Within AM05, PdSn$_2$ in Pnnm, #58 is found to have a formation energy of -0.39 eV per atom. Measurements on PdSn2 (I41/acd) find a formation enthalpy of -150 kJ/mol (at 300 K, by direct drop calorimetry).

Within vdW-DF2, trigonal VWS2Te2 in P3m1 is found to have a formation energy of -0.44 eV per atom.

Ca$_2$InNi$_2$ in Immm, #71 was studied in r²SCAN, where its formation energy equals -0.26 eV per atom.

Within r²SCAN, ZnN$_2$ in C2/m, #12 is found to have a formation energy of 0.27 eV per atom.